{"compound": "IrCuZnGa", "space_group": "#119", "system": "biaxially strained by +1.2% in the (001) plane", "method": "PET-OMat-S (machine-learned potential)", "strain-induced change in total energy [meV per atom]": 1.443, "avg. in-plane stress (+ = tension) [GPa]": 1.278}
{"compound": "MgMnSTe", "space_group": "#123", "method": "rVV10+SOC", "remark": "not the ground state", "density of states within about 0.2 eV of the Fermi energy [states/eV per atom]": 0.389, "maximum local spin moment [Bohr magnetons]": 3.997, "maximum magnitude of the site-projected orbital moment [Bohr magnetons]": 0.029}
{"compound": "TaNbO4", "space_group": "R3m", "method": "HSE06+D3(BJ)", "atomic volume [Å^3/atom]": 11.9}
{"compound": "BaCeMn2O6", "space_group": "#123", "method": "PBEsol", "reflectance R at λ = 589 nm [%]": 16.18, "RI at 589 nm": 1.726, "k at 589 nm": 0.898, "RI at 193 nm": 2.175, "k at 193 nm": 0.950}
{"compound": "Hg2Zn5S7", "space_group": "#119", "system": "biaxially strained by -2% in the (001) plane", "method": "r2SCAN", "conduction-band effective mass [mₑ]": 0.19}
{"compound": "Hg3WN4", "space_group": "#121", "system": "-1% strain applied along the [001] axis", "method": "MACE-MPA-0 (machine-learned potential)", "atomic volume [Å^3/atom]": 16.6}
{"compound": "W3GaC2", "space_group": "P63/mmc", "method": "PET-OMAD-S (machine-learned potential)", "Hill-averaged shear modulus GH [GPa]": 89.17, "modulus of elasticity (Hill average) [GPa]": 237.9, "C11 [GPa]": 315.5, "C12 [GPa]": 161.5, "C13 [GPa]": 217.4, "C33 [GPa]": 351.8}
{"compound": "VW2Se6", "space_group": "P-31m", "method": "LDA", "atomic volume [Å^3/atom]": 19.2}
{"compound": "PdCd", "space_group": "#221", "method": "PBEsol+SOC", "atomic volume [Å^3/atom]": 16.6, "measured": "PdCd (P4/mmm): volume 16.64 Å³/atom (diffraction)"}
{"compound": "zircon-type scandium orthovanadate", "space_group": "#141", "system": "under biaxial strain of +3% in the (110) plane, other dimensions fixed", "method": "PBEsol", "remark": "doubtful: two programs disagree under PBEsol", "strain-induced change in total energy [meV per atom]": 21.73}
{"compound": "CaLaGaSn", "space_group": "#38", "method": "HSE06", "speed of sound (shear waves, polycrystal) [km s⁻¹]": 2.501, "Debye characteristic temperature from elastic data [K]": 267.0}
{"compound": "Cs4CdSc2Cl12", "space_group": "#166", "method": "PET-OMAD-S (machine-learned potential)", "atomic volume [Å^3/atom]": 28.9}